With PBEsol, we obtain for a neutral O interstitial in MgCu2 [Fd-3m] (24-atom cell, Mg-rich) (remark: doubtful: it includes the strain energy of another functional's geometry) a formation enthalpy of -2.11 eV.
Experimentally, PdP2 (C2/c) has a band gap of 0.65 eV. With HSE06@PBE, we obtain for PdP$_2$ [C2/c] a computed energy gap of 0.93 eV.
Calculations on a (001) film of BaPtSi (about 10 Å thick (on the ordered crystal's own axes), with Ga for the outermost Pt) with PBEsol yield a computed energy gap of 0.00 eV.
Measurements on bulk GeO2 (rutile, P42/mnm) find a band gap of 4.68 eV. With PBE0@PBE, we obtain for the (100) surface plane of rutile GeO$_2$ (8.9 Å slab) a computed energy gap of 4.80 eV.
With GFN1-xTB (tight binding), we obtain for the point defect Bi$_{Sn}$ in Si$_4$Ge$_3$Sn [R3m] (site fraction 1/4) a computed gap between the highest occupied and lowest unoccupied levels of 0.000 eV.
With PET-OMat-S (machine-learned potential), we obtain for TiTaSiGe [Pmmn] an average volume per atom of 16.0 Å3/atom.
Calculations on the (11-20) surface plane of Cd$_2$PI [R3m] (6.5 Å slab) with PBEsol yield a conduction band minimum below the vacuum level of 3.83 eV.
With LDA, we obtain for the (11-20) surface of GaAlNP [R3m] (7.1 Å film) a surface energy per unit area of 0.72 J/m2.
With optB88-vdW, we obtain for the (010) surface of TaNb [Cmmm] (4.6 Å film) a computed energy gap of 0.00 eV.
Calculations on Sn$_2$Ge$_2$SeTe$_3$ [Pm] with r²SCAN+rVV10 yield a cell parameter a of 4.712 angstrom, a unit-cell parameter b of 4.180 angstrom and a lattice parameter c of 11.77 angstrom.
Experimentally, Fe0.5Ni0.5 (alloy, Fm-3m) has an ordered moment of 2.6 μB (for Fe, neutron diffraction and magnetometry). With PW91, we obtain for NiFe [R-3m] an average DOS within approximately ±0.2 eV of the Fermi level of 0.929 states/eV per atom, an average v$_F$ of 3.399 10⁵ m/s, a spin polarisation in the vicinity of the Fermi level of -57.61 % and a largest local magnetic moment (spin contribution) of 2.504 Bohr magnetons.
With PBE+D3(BJ), we obtain for MoSeTe [R3m] a directional harmonic mean hole mass ⟨1/m$_h$*⟩⁻¹ of 1.054 mₑ, a Hill-averaged shear modulus G$_H$ of 39.67 GPa, a Young's modulus E in the Hill approximation of 95.37 GPa, an elastic stiffness constant C$_{11}$ of 159.4 GPa and an elastic stiffness constant C$_{12}$ of 36.21 GPa.
Calculations on Mg$_2$Cd$_2$HgTe$_5$ [R3m] with vdW-DF-cx (remark: doubtful: it includes the strain energy of another functional's geometry) yield a formation enthalpy of -0.49 eV per atom.
Calculations on GeSeS [Cc] with HSE06@PBE yield a computed energy gap of 2.80 eV.
Calculations on the (100) surface plane of BAlN$_2$ [Pmn2$_1$] (9.9 Å slab) with PBE0@PBE yield a computed lowest direct band-gap energy E$_{dir}$ of 4.782 eV.
As measured, ZnSnO3 (R-3) has a = 5.284, c = 14.091 Å (powder, X-ray diffraction). With PBE, we obtain for ilmenite-type ZnSnO$_3$ [R-3] a calculated density of 6.458 g/cc, an average nearest-neighbor distance ⟨d$_{NN}$⟩ of 2.058 angstrom, a cell parameter a of 5.378 angstrom, a lattice parameter c of 14.29 angstrom and an average distance from Zn to its 6 nearest neighbors of 2.198 angstrom.